DFT results

Within DFT-LDA, Ta3Mo5 in C2 (remark: doubtful: it includes the strain energy of another functional's geometry) is found to have an energy of formation of -0.1 eV per atom. Experiment gives MgZn2O3 (alloy, P63mc) a band gap of 3.99 eV (film, optical transmission). Within HSE12s, MgZn2O3 in I-4m2 (-0.75% biaxial strain in the (110) plane) is found to have a theoretical smallest direct gap of 3.574 eV. Mg3MnO4 in Pm-3m was studied in HSE06 hybrid DFT, where its highest zone-centre vibration of the computed cell equals 623.8 cm⁻¹ and its largest spin moment on one atom equals 4.329 μB. LiTaOsPb in F-43m, no. 216 was studied in DFT (PBEsol), where its volume equals 16 Å³ per atom. In experiments on AgInTe2 (I-42d), the thermal conductivity is 1.57 W/(m K) (polycrystal, 295 K, less the electrons' part, laser flash). In experiments on AgInTe2 (chalcopyrite, I-42d), the thermal conductivity is 1.55 W/(m K). AgInTe2 in P-4m2, no. 115 was studied in r2SCAN meta-GGA, where its lowest optical phonon at the zone centre (negative if imaginary) equals 30.42 cm⁻¹, its mean lattice thermal conductivity at 300 K equals 2.449 W/(m K), its lattice thermal conductivity along the c axis at 300 K equals 2.288 W/(m K) and its mean lattice thermal conductivity at 300 K with a single isotope of each element equals 2.458 W/(m K). Within SevenNet-0 (machine-learned potential), NaLiAu2F8 in C2/m (+3.6% biaxial strain in the (001) plane, other dimensions held) is found to have an energy relative to the unstrained cell of 8.421 meV/atom and a mean in-plane stress, positive in tension of 2.213 GPa. PbGe in C2/m (at 2 GPa) was studied in DFT-LDA, where its theoretical band gap equals 0.0 eV. Within r2SCAN+D3(BJ), CsBeBrCl2 in Cc, no. 9 is found to have a lowest optical phonon at the zone centre (negative if imaginary) of 35.41 cm⁻¹, a mean electronic relative permittivity of 2.683 and a long-wavelength refractive index (mean over directions) of 1.638. rocksalt CdS (ε = +4.5% along [001], all other strain components zero) was studied in HSE06 hybrid DFT, where its lowest optical phonon at the zone centre (negative if imaginary) equals -59.41 cm⁻¹. Within r2SCAN meta-GGA, V5Ni in P2/m (+1.5% biaxial strain in the (001) plane) is found to have a lattice constant a of 3.041 Å, a lattice constant b of 4.243 Å, a lattice constant c of 6.170 Å, a density of 6.744 g/cm³, a mean distance to the nearest neighbour of 2.494 Å and a shortest distance from Ni to its first shell of neighbours of 2.493 Å. ordered Sn0.1Ge0.3Si0.6 in I-4m2, no. 119 was studied in PBE0, where its theoretical smallest direct gap equals 1.521 eV. Within DFT (PBEsol), L12 Ni3Ge (remark: without LO-TO splitting) is found to have a top optical phonon of 299 cm⁻¹. Within HSE06+D3(BJ), MoVS4 in P2/m is found to have an energy of formation of -0.9 eV per atom. Within DFT (PBEsol), AgTeF6 in Fm-3m, no. 225 ((111) in-plane biaxial strain of +0.8%) is found to have a volume of 20 Å³ per atom. Te2P2Se in C2/m, no. 12 was studied in PET-OMAD-S+D3(BJ) (machine-learned potential), where its highest zone-centre vibration of the computed cell equals 325.2 cm⁻¹. MgScCuPt in P4mm, no. 99 was studied in DFT (PBEsol), where its volume equals 16 Å³ per atom. ZrTi2Pt3Si3 in P3m1 was studied in HSE06 hybrid DFT (remark: without LO-TO splitting), where its top optical phonon equals 345 cm⁻¹. Measurements on unstrained MnFeCoSn (F-43m) find a saturation moment per atom of 1.025 μB (5 K, SQUID-VSM magnetometry). Within OFR2, MnFeCoSn in Pmmm, no. 47 (in the MnCoRuSn lattice) is found to have a net moment of 1.5 μB per atom. D022 TaPt3 was studied in DFT (PBEsol) (remark: without LO-TO splitting), where its top optical phonon equals 171 cm⁻¹. beta-Mg2V2O7 ((010) in-plane biaxial strain of -2%) was studied in r2SCAN meta-GGA (remark: without LO-TO splitting), where its top optical phonon equals 1053 cm⁻¹. Within HSE06 hybrid DFT, ScRh2NiB in P4/mmm is found to have a bulk modulus of 206 GPa. Within HSE06 hybrid DFT, TaPt5 in P2/m, no. 10 is found to have a volume of 15 Å³ per atom. Y2Ge in R-3m, no. 166 was studied in r2SCAN meta-GGA (remark: without LO-TO splitting), where its top optical phonon equals 180 cm⁻¹. Within DFT-LDA, r-BS is found to have a theoretical smallest direct gap of 3.003 eV.